Simulation summary

crystal & symmetry & case & theory & remark & result & expt. \\
\hline
monoclinic CoPdNi$_2$Si$_8$ & #8 & (010) in-plane biaxial strain of +0.8% & r2SCAN & - & distance from Si to its farthest first-shell neighbor 2.949 angstrom; strain perpendicular to the (010) plane -0.655 % & - \\
Ba3MgNb2O9 & P-3m1 & -3.6% uniaxial strain along [0001], other dimensions held & PBE0@PBE & - & computed minimum vertical band gap 5.450 eV & - \\
monoclinic Ti$_3$VO$_8$ & #8 & +2% biaxial strain in (001), no Poisson relaxation & PBEsol & doubtful & strain energy E$_s$ 12.53 meV per atom & - \\
orthorhombic ordered Zr$_{0.125}$Ti$_{0.875}$Si & #38 & - & PBE & doubtful: it includes the strain energy of another functional's geometry & formation energy from the elements -0.52 eV atom⁻¹ & - \\
La2YAlO6 & Fm-3m & - & MACE-MPA-0 (machine-learned potential) & - & wavenumber of the lowest-lying optical phonon at the Brillouin zone centre (negative if imaginary) -251.9 cm-1 & - \\
GaAlSb2 & Cm & - & PET-MAD-S 1.6 (machine-learned potential) & - & formation energy from the elements 0.07 eV atom⁻¹ & - \\
orthorhombic CdSbSnI & #59 & pressure: 1 GPa & PBE+D3(BJ) & - & lattice parameter along the a axis 4.193 angstrom; cell length b 4.262 angstrom; lattice parameter c 13.05 angstrom; ρ$_{calc}$ 6.834 g cm⁻³; ⟨d$_{NN}$⟩ 3.049 angstrom; shortest Sn–X distance (X in the first shell) 3.082 angstrom & - \\
hexagonal ordered LiTa$_{0.5}$Nb$_{0.5}$AsCl & #187 & - & r²SCAN+D3(BJ)+SOC & doubtful: it includes the strain energy of another functional's geometry & formation energy from the elements -0.66 eV atom⁻¹ & - \\
monoclinic Nb$_2$O$_5$ & #11 & +2.4% uniaxial deformation along [100] & GLLB-SC & - & computed minimum vertical band gap 5.016 eV & unstrained Nb2O5 (orthorhombic, Pbam): band gap = 3.5 eV \\
gamma-HMnO$_2$ & #14 & pressure: 4 GPa & MS2 & - & average electron effective mass 1.63 m0 & - \\
SnSiO4 & Cmmm & at 2 GPa & MACE-MPA-0+D3(BJ) (machine-learned potential) & without LO-TO splitting & highest-frequency Γ mode without LO–TO splitting 847 cm-1 & - \\
trigonal HfMoN$_2$ & #164 & (0001) in-plane biaxial strain of +1% & LDA & - & volume 10.6 Å3/atom & - \\
wurtzite CdS & P63mc & - & LDA & - & volume 24.4 Å3/atom & volume = 25.12 Å³/atom (diffraction) \\
orthorhombic V$_3$Zn & #25 & - & PBE & doubtful: it includes the strain energy of another functional's geometry & formation energy from the elements 0.13 eV atom⁻¹ & - \\
wurtzite GaP & - & - & HSE06 & - & computed energy gap 2.22 eV & GaP (P63mc): band gap = 2.19 eV (nanostructure, film, 10 K, photoluminescence excitation) \\
orthorhombic HfZrTiN$_3$ & #44 & +1.6% biaxial strain in (001), no Poisson relaxation & LDA & - & N(E) within ~0.2 eV of E$_F$ 0.406 states/eV per atom & - \\
cubic SiO$_2$ & #227 & pressure: 1.5 GPa & revPBE & doubtful & hole effective mass (harmonic mean over directions) 1.300 m0 & - \\
cubic LaAlO$_3$ & #221 & +3% [111] uniaxial strain, lateral dimensions fixed & GW (G₀W₀@PBE) & - & computed minimum vertical band gap 4.827 eV & unstrained LaAlO3 (R-3c): band gap = 5.6 eV (single crystal, optical measurement) \\
B2 RuAl & #221 & - & PBE & - & lattice parameter along the a axis 3.003 angstrom; ρ$_{calc}$ 7.849 g cm⁻³; ⟨d$_{NN}$⟩ 2.601 angstrom & a = 2.992 Å (diffraction), density = 7.87 g/cm³ (CsCl type (B2), theoretical density) \\
monoclinic NiP$_2$ & #15 & (100) in-plane biaxial strain of -1.6% & LDA & doubtful: the gap is so narrow that the bands may be inverted & average electron effective mass 0.09 m0 & - \\
hexagonal TaN & #194 & - & PBEsol & - & volume 10.6 Å3/atom & volume = 9.89 Å³/atom (diffraction) \\
orthorhombic ScNbO$_4$ & #65 & +0.75% uniaxial deformation along [100] & PBE & - & strain energy E$_s$ 0.836 meV per atom; uniaxial normal stress (compression negative) 3.026 GPa & - \\
orthorhombic Rh$_3$AgB$_4$ & #25 & +1.5% uniaxial deformation along [001] & AM05 & - & N(E) within ~0.2 eV of E$_F$ 0.621 states/eV per atom & - \\
anatase TiO$_2$ & - & -3% biaxial strain in (110), no Poisson relaxation & GFN1-xTB (tight binding) & doubtful & hole effective mass (harmonic mean over directions) 1.396 m0 & unstrained TiO2 (anatase, I41/amd): hole mass = 0.8 m_e \\
trigonal Cd$_2$AsCl & #156 & -2% uniaxial deformation along [0001] & PBEsol & - & lattice parameter along the a axis 4.449 angstrom; lattice parameter c 6.622 angstrom; ρ$_{calc}$ 4.904 g cm⁻³; ⟨d$_{NN}$⟩ 2.602 angstrom; shortest Cd–X distance (X in the first shell) 2.537 angstrom; distance from Cd to its farthest first-shell neighbor 2.764 angstrom & - \\
SiGe3O8 & Immm & at 6 GPa & PBEsol & - & average electron effective mass 0.30 m0 & - \\
hexagonal Ti$_2$PBr & #187 & +2% biaxial strain in (0001), no Poisson relaxation & PBE & - & ⟨d$_{NN}$⟩ 2.567 angstrom; shortest P–X distance (X in the first shell) 2.483 angstrom; distance from P to its farthest first-shell neighbor 2.483 angstrom & - \\
tetragonal LiO$_4$I & #88 & - & HSE06@PBE & - & computed minimum vertical band gap 4.306 eV & - \\
monoclinic Hg$_2$ZnTe$_3$ & #5 & (001) in-plane biaxial strain of -1% & GLLB-SC & doubtful & hole effective mass (harmonic mean over directions) 0.547 m0 & - \\
tetragonal Cs$_5$Sr$_2$Bi$_3$ & #139 & - & PBEsol & - & volume 49.1 Å3/atom & - \\
LiAlPI & P63mc & +2% biaxial strain in the (0001) plane & PBEsol & doubtful & N(E) within ~0.2 eV of E$_F$ 0.160 states/eV per atom & - \\
Ta3Nb3Pb2 & R32 & -1.2% biaxial strain in the (0001) plane & PBE & - & volume 19.4 Å3/atom & - \\